Computed values

VCrFeO6 (#102) | r²SCAN | maximum local spin moment: 4.030 μ_B
ZrWN2 (P-3m1) | PET-OMat-S (machine-learned potential) | second-order elastic constant C44: 232.7 GPa | polycrystalline Poisson's ratio ν (Hill average): 0.226 | polycrystalline longitudinal sound velocity: 6.981 km s⁻¹ | aggregate shear-wave velocity V_S: 4.155 km s⁻¹ | Debye temperature from elastic constants: 612.5 K
TaZr (#164) | EAM (force field) (remark: doubtful: it relaxed to a cell whose proportions differ from the given one's by over 8%) | atomic volume: 20.6 A^3/atom
HgCdMgTe3 (#156) | LDA | K_0: 45 GPa
rutile FeF2 (P42/mnm), +2% uniaxial strain along [100], other dimensions held | GGA-PBE | average nearest-neighbor distance: 2.009 Å | distance from fluorine to the closest atom in its first coordination shell: 2.009 Å | longest F–neighbour distance in the first coordination sphere: 2.161 Å
MoSeS (#12), -2% biaxial strain in the (100) plane | PBE+D3(BJ) | atomic volume: 18.0 A^3/atom
InS, sheet, +2.4% biaxial strain in its plane | GGA-PBE | calculated electronic band gap: 1.59 eV
Pb5Sn5S6Te4 (Cm) | GGA-PBE | heat of formation: -0.43 eV atom⁻¹
CoRh (#166) | GGA-PBEsol | atomic volume: 12.2 A^3/atom
CaOsO3 (I4/mcm), +2.25% uniaxial strain along [110], other dimensions held | GGA-PBE | average nearest-neighbor distance: 2.078 Å | distance from calcium to the closest atom in its first coordination shell: 2.389 Å | longest Ca–neighbour distance in the first coordination sphere: 2.390 Å
InScYN3 (#156) | r²SCAN | average electron effective mass: 0.50 mₑ
Al3BiO6 (#146) | GGA-PBEsol | average electron effective mass: 0.60 mₑ
Ti2CN (#123) | GGA-PBE | a-axis length: 3.031 Å | c-axis lattice parameter: 4.288 Å | calculated density: 5.132 g/cc | average nearest-neighbor distance: 2.143 Å
Zn2MgO3 (#8), Cm order with 39% unlike pairs | rigid-ion Morse (force field) | atomic volume: 11.8 A^3/atom
Hf4SSe7 (Cm), -1.2% biaxial strain in the (100) plane | PBE+D3(BJ) | longest Se–neighbour distance in the first coordination sphere: 2.673 Å | perpendicular strain ε_⊥ along the (100) normal: 0.456 %
Fe2Co3Pt3 (P4mm) | EAM (force field) | lowest Γ-point phonon frequency excluding acoustic modes (imaginary reported as negative): 94.45 cm⁻¹
VSe (#194) | WC (remark: not the ground state) | average DOS within approximately ±0.2 eV of the Fermi level: 0.822 states/eV per atom | avg. Fermi velocity v_F: 2.564 10⁵ m/s | spin polarization near the Fermi level: 52.25 % | maximum local spin moment: 1.841 μ_B
AgSbF2Br2 (#99), -0.5% biaxial strain in the (001) plane | LDA (remark: doubtful: it relaxed to a cell whose proportions differ from the given one's by over 8%) | atomic volume: 18.1 A^3/atom
PbSe (#63) | HSE03 | calculated electronic band gap: 1.13 eV [experimental value: PbSe (phase not stated): band gap = 0.27 eV (bulk)]
Au2CsI3 (#63) | GGA-PBE | atomic volume: 42.6 A^3/atom
Lu4ScGaAl2O12 (R3) | PBE0 | calculated electronic band gap: 6.40 eV
Zr2PbSrO6 (#121), -1.5% biaxial strain in the (001) plane | HSE03 | calculated E_g^dir: 4.353 eV
Nb3TaAs2N2 (#25) | r²SCAN (remark: without LO-TO splitting) | maximum zone-center phonon frequency (no LO-TO splitting): 511 cm⁻¹
Fe7MnB4 (#35) | revPBE | average DOS within approximately ±0.4 eV of the Fermi level: 0.852 states/eV per atom | spin polarization near the Fermi level: -2.34 % | maximum local spin moment: 1.824 μ_B
SnRuSr2O6 (#87), at 10 GPa | r²SCAN (remark: doubtful: the run may have ended in a false, metastable or unconverged electronic or spin state) | average DOS within approximately ±0.2 eV of the Fermi level: 0.496 states/eV per atom | spin polarization near the Fermi level: -100 % | maximum local spin moment: 1.089 μ_B
Bi2ZrHfICl, two-dimensional (2D) nanosheet | r²SCAN | average DOS within approximately ±0.2 eV of the Fermi level: 0.418 states/eV per atom
Ga5InAs6 (#146) | GGA-PBEsol | atomic volume: 23.5 A^3/atom
AlIn2Sb3 (#119), +0.5% biaxial strain in the (001) plane | PET-OMat-S (machine-learned potential) | lowest Γ-point phonon frequency excluding acoustic modes (imaginary reported as negative): 38.07 cm⁻¹
TiPtSe4 (P21/m), on the lattice of SnPtSe4 | LDA (remark: doubtful) | average DOS within approximately ±0.4 eV of the Fermi level: 0.369 states/eV per atom
CaZrCo4Si4 (C2/m) | GGA-PBEsol | a-axis length: 10.32 Å | cell length b: 3.787 Å | c-axis lattice parameter: 7.550 Å | calculated density: 5.791 g/cc | average nearest-neighbor distance: 2.353 Å | β (conventional cell): 111.3 deg
MnP-type NiSi, at 10 GPa | PET-OMAD-S (machine-learned potential) (remark: without LO-TO splitting) | maximum zone-center phonon frequency (no LO-TO splitting): 433 cm⁻¹ [experimental value: NiSi (Pnma): highest zone-centre phonon = 398 cm⁻¹ (film, Raman scattering at room temperature)]
Pt2MoW (#6) | PET-MAD-S 1.6 (machine-learned potential) | atomic volume: 15.3 A^3/atom